DFT results

crystal & symmetry & system & method & remark & result & measured \\
\hline
Na3Ca2BiO6 & Fddd, #70 & - & OFR2 & - & calculated band-gap energy 1.96 eV & - \\
Ir4BiAs3S4 & R3, #146 & - & PET-OMAD-S (machine-learned potential) & - & atomic volume 16.9 Å3/atom & - \\
SC16 gallium(III) arsenide & - & point defect Ca_Ga, 1 in every 16 substituted & LDA & doubtful: it includes the strain energy of another functional's geometry & ΔE_sub -0.72 eV & - \\
ordered Mg0.4Cd0.6S & R-3m, #166 & (11-20) facet, slab thickness = 3.8 Å & PBEsol & - & ionisation energy 5.51 eV & - \\
ordered Sr0.25Ca0.75ZrN2 & C2/m, #12 & - & MACE-MPA-0 (machine-learned potential) & - & atomic volume 13.7 Å3/atom & - \\
HfTa5N6 & P-3m1, #164 & point defect P_N (site 3 of 3), 1 in every 24 substituted & r2SCAN & - & electronic density of states near the Fermi level (within about 0.4 eV) 0.292 states/eV per atom & - \\
Mg2Rh2Zn & P4/mbm & neutral Mg interstitial, 40-atom cell, from the pure elements & PBEsol & - & energy of formation -0.40 eV & - \\
Ni7Al & I4/mmm, #139 & (100) facet, slab thickness = 8.7 Å & GAM & - & workfunction 4.59 eV & - \\
CsAgSe4 & P2_12_12_1, #19 & (001) facet, slab thickness = 13.9 Å & MVS & - & electron affinity 2.61 eV & - \\
Ti5VN3 & Cmmm & C substituting for N (site 4 of 4), 1 in 12 & r2SCAN & - & ΔE_sub 1.95 eV & - \\
orthorhombic gadolinium nickelate & - & point defect N_O (4-fold site), 1 in every 24 substituted & HSE06 & doubtful & net spin magnetization integrated over the cell 63 μ_B & - \\
Sc6Al2N & Fm-3m, #225 & - & r2SCAN+SOC & - & heat of formation -0.77 eV atom⁻¹ & - \\
Y2Pt9Sb & P4/mmm, #123 & - & r2SCAN+SOC & - & electronic density of states near the Fermi level (within about 0.4 eV) 0.482 states/eV per atom & - \\
BiSbSe3 & Pmn2_1, #31 & 2D slab, 1 layer thick & HSE06+D3(BJ) & - & calculated smallest valence-to-conduction band gap at the same k-point 1.502 eV & - \\
ordered In0.4Ga0.6N & I-4m2, #119 & point defect As_N (site 2 of 3), 1 in every 25 substituted & HSE06 & - & calculated largest gap near EF 1.208 eV; calculated HOMO-LUMO energy gap ΔEHL 1.208 eV & In0.4Ga0.6N (alloy, P63mc): band gap = 2.05 eV (film, optical transmission) \\
Hf2Zr2CN & C2, #5 & - & SCAN & - & electronic density of states near the Fermi level (within about 0.4 eV) 0.472 states/eV per atom & - \\